Within HSE06, Cd3Hg2S4Se2Zn (space group No. 1) is found to have a formation enthalpy of -0.60 eV/atom.
Within WC, Na2TeF6 (space group P312) is found to have a formation enthalpy of -2.43 eV/atom.
V6AlFeN2 (space group Amm2) was studied in HSE06, where its formation enthalpy equals -0.54 eV/atom.
In2MgSr8 (space group No. 71) was studied in optB88-vdW (remark: doubtful: it includes the strain energy of another functional's geometry), where its formation enthalpy equals -0.18 eV/atom.
Within SevenNet-0 (machine-learned potential), P2SbSn4 (space group No. 166) is found to have a formation enthalpy of 0.02 eV/atom.
AuCoPt8Zn6 (space group No. 65) was studied in SevenNet-l3i5 (machine-learned potential), where its formation enthalpy equals -0.42 eV/atom.
Within SOGGA, CsRbNa2Zn2S4 (space group C2) is found to have a formation enthalpy of -0.99 eV/atom.
Within LDA, Au4In4Te3Se5 (space group P1) (remark: doubtful: it includes the strain energy of another functional's geometry) is found to have a formation enthalpy of -0.21 eV/atom.
Co5Ni6Pt2Rh3 (space group No. 5) was studied in r²SCAN, where its formation enthalpy equals -0.02 eV/atom.
CTe2Y4 (space group No. 12) was studied in HSE06 (remark: doubtful: it includes the strain energy of another functional's geometry), where its formation enthalpy equals -1.08 eV/atom.
Within PBEsol+D3, Cd5HgS3SeTe2 (space group No. 8) (remark: doubtful: it includes the strain energy of another functional's geometry) is found to have a formation enthalpy of -0.45 eV/atom.
BaIn6Pt4 (space group No. 121) was studied in mBEEF (remark: doubtful: it includes the strain energy of another functional's geometry), where its formation enthalpy equals -0.67 eV/atom.
Within MACE-MPA-0 (machine-learned potential), NbSe2Sn2Te4 (space group No. 12) (remark: doubtful: it includes the strain energy of another functional's geometry) is found to have a formation enthalpy of -0.29 eV/atom.
Fe3Ge4Mn4Ni (space group No. 44) was studied in SevenNet-0 (machine-learned potential), where its formation enthalpy equals -0.14 eV/atom.
K2NaNbO4 (space group No. 82) was studied in SevenNet-l3i5 (machine-learned potential), where its formation enthalpy equals -2.17 eV/atom.
Within LDA, Mg2MnCdS2Te2 (space group Cm) (remark: doubtful: it includes the strain energy of another functional's geometry) is found to have a formation enthalpy of -0.67 eV/atom.
AuGa (space group No. 62) was studied in r²SCAN, where its formation enthalpy equals -0.22 eV/atom.
SnGeSe4 (space group P21/m) was studied in r2SCAN+D3(BJ), where its formation enthalpy equals -0.29 eV/atom.
Within r²SCAN, CaI4Li2 (space group No. 12) is found to have a formation enthalpy of -1.71 eV/atom.
Measurements on Pd3Y (Pm-3m) find a formation enthalpy of -316 kJ/mol (give or take 0.067, by direct synthesis calorimetry). Within PET-OMAD-S (machine-learned potential), L12 Pd3Y is found to have a formation enthalpy of -0.87 eV/atom.
Within PBEsol, MgN8Si4Zn3 (space group No. 5) (remark: doubtful: it relaxed to a cell whose proportions differ from the given one's by over 8%) is found to have a formation enthalpy of -1.02 eV/atom.
Within PBEsol, HfMoN4Ti2 (space group No. 164) is found to have a formation enthalpy of -1.32 eV/atom.
GeHfO8Sn2 (space group No. 65) was studied in HSE06, where its formation enthalpy equals -2.11 eV/atom.
Within PBEsol, Rh4Sc5Zr (space group No. 123) is found to have a formation enthalpy of -0.79 eV/atom.